{"formula": "In2 La1 Rh1", "sg": "No. 63", "experimental value": "a = 4.482 Å (polycrystal, X-ray diffraction, on the paper's own axes)", "xc": "r2SCAN meta-GGA", "cell length a [Å]": 4.559, "b-axis lattice constant [Å]": 10.14, "unit-cell parameter c [Å]": 8.050, "density ρ [g/cc]": 8.415, "average distance from each atom to its closest neighbor [Å]": 2.750, "average La nearest-neighbor distance [Å]": 2.667}
{"formula": "La3 Lu1 O1", "sg": "No. 221", "xc": "r2SCAN meta-GGA", "cell length a [Å]": 5.163, "density ρ [g/cc]": 7.330, "average distance from each atom to its closest neighbor [Å]": 2.796, "average distance from Lu to its 12 nearest neighbors [Å]": 3.651}
{"formula": "ZrPdGa", "sg": "P63/mmc", "xc": "r2SCAN meta-GGA", "cell length a [Å]": 4.512, "unit-cell parameter c [Å]": 5.785, "density ρ [g/cc]": 8.708, "average distance from each atom to its closest neighbor [Å]": 2.701, "average distance from Pd to its 11 nearest neighbors [Å]": 2.861}
{"formula": "Mn", "sg": "No. 191", "experimental value": "Mn (α, I-43m): density = 7.43 g/cm³ (298 K)", "xc": "GGA-PBEsol", "cell length a [Å]": 3.851, "unit-cell parameter c [Å]": 2.426, "density ρ [g/cc]": 8.786, "average distance from each atom to its closest neighbor [Å]": 2.291, "average distance from Mn to its 11 nearest neighbors [Å]": 2.457}